Computed values

Mo2NbW (space group P4/mmm, No. 123) was studied in hybrid DFT (HSE06), where its DOS within ~0.4 eV of E_F equals 0.395 states/eV per atom.
Within hybrid DFT (HSE06), a (100)-oriented surface of BaSSe2 (space group P-42_1m, No. 113) (thickness t = 7.1 Å) is found to have a surface energy of 0.29 J/m2.
Within DFT (LDA), Hf2S4Se2Ta (space group P-3m1, No. 164) is found to have a DOS within ~0.4 eV of E_F of 0.276 states/eV per atom.
A neutral Rb-site vacancy (7-fold site) in MnO2Rb (space group P-1, No. 2) (24-atom simulation cell) was studied in hybrid DFT (HSE06) (remark: not the ground state), where its mean outward relaxation of the nearest neighbours around the defect equals 0.062 Å and its maximum atomic displacement in the host lattice equals 0.620 Å.
Mo8NbW3 (space group Cmmm, No. 65) was studied in DFT (PBEsol), where its DOS within ~0.4 eV of E_F equals 0.569 states/eV per atom.
Within OFR2, Ga substituting for Co in TaCo2Al (space group Fm-3m) (1 in 16) (remark: doubtful: it includes the strain energy of another functional's geometry) is found to have an energy of substitution of 1.54 eV.
Sb2SeTe2 (space group C2/m, No. 12) was studied in HSE06+D3, where its average volume per atom equals 30.5 A^3/atom. Experiment gives Sb2SeTe2 (R-3m) a volume of 30.32 Å³/atom (302 K, diffraction).
Hf5ZrZn2P2 (space group Cm) was studied in DFT (PBEsol), where its mean nearest-neighbour (NN) distance of zirconium for a coordination number of 4 equals 2.662 Å and its mean nearest-neighbour (NN) distance of hafnium for a coordination number of 4 equals 2.627 Å.
Within DFT (PBEsol), a neutral Zn antisite on the Ag site (next to 12 Ag, 1 Ca and 1 Zn) in Ag11CaZn (space group P-1, No. 2) (26-atom host supercell, chemical potentials taken from the elemental phases) is found to have a formation energy E_f of 0.02 eV.
AgCu9 (space group P4/mmm) was studied in PET-OMAD-S (machine-learned potential), where its Voigt–Reuss–Hill shear modulus equals 47.92 GPa, its Hill-averaged Young's modulus equals 129.7 GPa, its elastic modulus C11 equals 220.9 GPa, its elastic modulus C12 equals 86.95 GPa, its elastic modulus C13 equals 135.8 GPa and its elastic modulus C33 equals 165.7 GPa.
BaN2Si (space group I-42d, No. 122) was studied in DFT (PBEsol), where its threshold energy for strong absorption (10 per micrometer) equals 2.839 eV, its R(589 nm) equals 21.67 %, its n(589 nm) equals 2.742, its k at 589 nm equals 0.000, its n(193 nm) equals 2.378 and its k at 193 nm equals 1.542.
GeHf2SiV2 (space group Cmcm, No. 63) was studied in DFT (PBEsol) (remark: doubtful: it relaxed to a cell whose proportions differ from the given one's by over 8%), where its DOS within ~0.4 eV of E_F equals 0.578 states/eV per atom and its energy of mixing ΔE_mix (reference states: HfVGe and HfVSi, both in space group I4/mmm) equals 0.815 meV per atom.
O-site Se (site 3 of 3) in sodium tellurite (space group P2_1/c, No. 14) (site fraction 1/24) was studied in DFT (r2SCAN), where its energy of substitution equals 2.97 eV.
Within DFT (r2SCAN), the (010) surface of BeCuGaSe3 (space group Cm) (5.7 Å film) is found to have an ionization potential of 5.39 eV.
ordered InP0.8As0.2 (space group I-4, No. 82) was studied in PET-OMat-S (machine-learned potential), where its elastic modulus C44 equals 40.33 GPa, its isotropic Poisson ratio (VRH) equals 0.270, its empirically estimated Vickers hardness equals 4.576 GPa, its polycrystalline longitudinal sound velocity equals 4.504 km/s, its isotropic aggregate V_S equals 2.528 km/s and its Debye temperature from elastic constants equals 278.9 K.
Within WC, a (100) thin film of Al2AuLaPt (around 9 Å in thickness, indices relative to the ordered structure's axes, outermost Al exchanged for Cd) is found to have a work function Φ of 3.89 eV.